Computed values

| compound | symmetry | theory | volume [Å³/atom] | expt. |
|---|---|---|---|---|
| orthorhombic NdZn₂ | Imma | PBEsol | 20.3 | volume = 21.44 Å³/atom (diffraction) |